Computed values

Within DFT-LDA, a nanosheet of Se1 Sn1 Te1 is found to have an electronic DOS in a window of about ±0.2 eV centered on the Fermi energy of 0.217 states/eV per atom.
monoclinic Hf2 S7 Se1 Sn2 (Cm, monoclinic) was studied in HSE, where its theoretical bandgap energy equals 1.02 eV.
orthorhombic lithium carbide (LiC) (Immm, orthorhombic) (biaxial ε∥ = +1.2%, (001) plane) was studied in CHGNet 0.3.0+D3(BJ) (machine-learned potential), where its mean atomic volume equals 11.9 Å³/atom. Measurements on unstrained LiC (Immm) find a volume of 11.99 Å³/atom (diffraction).
LuMo6S8 (R-3) was studied in vdW-DF2, where its mean atomic volume equals 19.7 Å³/atom.
tetragonal Fe2Co2PdNi intermetallic (P4/mmm, tetragonal) was studied in GGA-PBE, where its electronic DOS in a window of about ±0.2 eV centered on the Fermi energy equals 0.893 states/eV per atom, its spin polarization around the Fermi energy equals -68.45 % and its maximum local spin moment equals 2.781 μB.
NaMnH3 (Pm-3m) (-1.5% biaxial strain in the (111) plane) was studied in GGA-PBEsol (remark: not the ground state), where its unit-cell parameter a equals 3.667 Å, its mass per unit volume equals 2.727 g/cm³, its avg. NN distance rNN equals 1.981 Å, its shortest H–X distance (X in the first shell) equals 1.834 Å, its distance from hydrogen to the furthest atom in its first coordination sphere equals 1.834 Å and its (111) out-of-plane strain equals 0.910 %.
rhombohedral Cl6 Ge1 Zn1 (R-3, rhombohedral) was studied in GGA-PBE, where its formation enthalpy equals -0.77 eV per atom.
monoclinic chromium iron carbide (Cr6Fe11C5) (C2/m, monoclinic) was studied in GGA-PBE, where its unit-cell parameter a equals 10.35 Å, its lattice parameter b equals 7.374 Å, its c-axis length equals 6.281 Å and its angle β between the conventional lattice vectors a and c equals 119.4 °.
orthorhombic AlTaO4 (aluminum tantalate) (Cmc2_1, orthorhombic) was studied in r²SCAN, where its theoretical bandgap energy equals 3.85 eV.
hexagonal close-packed manganese was studied in MEAM (force field), where its mean atomic volume equals 12.5 Å³/atom. Measurements on Mn (I-43m) find a volume of 12.21 Å³/atom (298 K, diffraction).
Within r²SCAN, rock-salt VN (Fm-3m) is found to have a formation enthalpy of -1.18 eV per atom. Measurements on it find a formation enthalpy of -52 kcal/mol, or -1.13 eV/atom (298 K).
orthorhombic indium gallium aluminum nitride (InGaAlN3) (Imm2, orthorhombic) (biaxial ε∥ = +1.2%, (001) plane) was studied in GGA-PBEsol, where its direction-averaged hole mass mh (harmonic mean) equals 0.366 m₀, its E_strained − E_unstrained equals 2.176 meV/atom and its mean in-plane normal stress in the tension-positive convention equals 2.411 GPa.